ordered Mg0.5Hg0.5SnO3 in R3, #146; HSE06; cell volume per atom 12.3 Å³/atom
Fe4O5 in Cmcm, #63; PBEsol (remark: not the ground state); cell volume per atom 9.3 Å³/atom; vs measured: volume = 9.94 Å³/atom (diffraction)
Zr2Hf2PtSe10 in P3m1, #156, +1.5% [11-20] uniaxial strain; r²SCAN+rVV10; cell volume per atom 24.9 Å³/atom
Pb3CdSe4 in Amm2, #38, at p = 4 GPa; LDA; cell volume per atom 23.8 Å³/atom
C2H6Cl5SeTa in Cmc21, #36; PET-OMat-S+D3(BJ) (machine-learned potential); cell volume per atom 17.3 Å³/atom
Sr2HfSnO6 in Fm-3m, at 10 GPa; PBEsol; cell volume per atom 12.9 Å³/atom
MnFeZn2 in I4/mmm, #139, at p = 3 GPa; r2SCAN; cell volume per atom 12.8 Å³/atom
Co2SiGe in Cm, -1.6% uniaxial strain along [001]; MACE-MPA-0 (machine-learned potential); cell volume per atom 12.5 Å³/atom
La2Ru3Pd4 in Fmmm, #69; MACE-MPA-0 (machine-learned potential); cell volume per atom 18.8 Å³/atom
NaAu3ZrTe4 in P-43m, #215; vdW-DF3-opt2; cell volume per atom 30.8 Å³/atom
ordered Sn0.2Ge0.8S0.6Te0.4 in R3m, #160, +2.4% (0001) biaxial strain; r2SCAN; cell volume per atom 25.0 Å³/atom
LuCu2O4 in I41/a, -2% uniaxial strain along [001]; PBEsol; cell volume per atom 10.4 Å³/atom